First-principles data

We ran PW91 on alpha-cristobalite SiO2 in No. 92 and found that its V/N is 13.6 A^3/atom. In the lab, SiO2 (P41212) shows a volume of 14.27 Å³/atom (diffraction).